r²SCAN+rVV10 gives lutetium ruthenium carbide (LuRuC) (P42/mmc, No. 131) (remark: the magnetic order is undecided) a maximum local moment m_max of 0.12 Bohr magnetons, a magnetisation μ0M of 0.04 T, a spin polarization ratio at the Fermi energy (absolute value) of 7 % and an energy change from FM to the most stable non-FM ordering of 2 meV per magnetic atom.
G0W0 from r²SCAN predicts that Li2SiO3 (Cmc21) has a minimum direct G0W0 band gap (r2SCAN starting point) of 9.34 eV and a r2SCAN-based G0W0 direct–fundamental gap difference of 0.36 eV.
r²SCAN+rVV10 predicts that Ta4SiTe4 (P4/mcc) has a theoretical density of 7.87 g cm⁻³, a signed distance to the hull of all other phases (positive above) of 19 meV/atom, an atomisation energy per atom of 5.91 eV atom⁻¹ and a DOS(EF) of 0.12 per eV per atom.
HSE06 gives cesium palladium hydride (Cs3PdH3) (P4/mmm, No. 123) a calculated min. direct gap of 1.99 eV.
r²SCAN, harmonic gives magnesium polonide (P63mc, No. 186) a lowest zone-center optical phonon frequency from r2SCAN (imaginary modes shown as negative) of 29 1/cm, a max. phonon frequency at q = 0 (r2SCAN, without NAC) of 248 1/cm, a lowest r2SCAN vibrational frequency among modes that double the unit cell (negative for an imaginary mode) of 24 1/cm, a phonon ω_min (r2SCAN, negative if imaginary, else 0) of 0 1/cm, a highest phonon frequency calculated with r²SCAN of 261 1/cm and an avg. phonon freq. (DFT, r2SCAN) of 138 1/cm.
r²SCAN+rVV10 predicts that Ti(SeO3)2 (P-3) has a cell volume per atom of 14 Å^3/atom. When Ti(SeO3)2 (P21/c) is measured, the volume is 13.75 Å³/atom (diffraction).
PBEsol, from the optical spectrum predicts that CaPt2Al2 intermetallic (I4/mmm, No. 139) (wavelength: 633, thickness: 10) has a plasma frequency of the conduction electrons of 5.95 eV.
r2SCAN gives BaGaGeH (P3m1) a theoretical density of 5.47 g cm⁻³, a signed distance to the hull of all other phases (positive above) of -32 meV/atom and an atomisation energy per atom of 3.39 eV atom⁻¹.